Simulation summary

- PbO2 (lead(IV) oxide) (No. 62): PBEsol volume 13.4 Å³ per atom; vs experiment: PbO2 (P42/mnm): volume = 13.88 Å³/atom (diffraction)
- WTiS3Se (No. 156): GFN1-xTB (tight binding) (remark: doubtful: it relaxed to a cell whose proportions differ from the given one's by over 8%) volume 17.3 Å³ per atom
- In2CdSrGe (No. 107): r2SCAN volume 26.6 Å³ per atom
- Au2RhLu (No. 123): r2SCAN volume 17.5 Å³ per atom